DFT results

formula	space group	case	theory	calculated E<sub>gap</sub> [eV]	observed
PdTe2	Pa-3	(001) surface, 13.4 Å film	PBE	0.0	bulk PdTe2 (P-3m1): band gap = 0 eV (a metal, no gap)
ordered Hf<sub>0.5</sub>Ti<sub>0.5</sub>O<sub>2</sub>	I4<sub>1</sub>/a	-	HSEsol	4.9	Hf0.5Ti0.5O2 (orthorhombic, Pbcn): optical gap = 3.42 eV (film, annealed, indirect allowed transition, XPS Hf:Ti 0.38:0.62, optical absorption)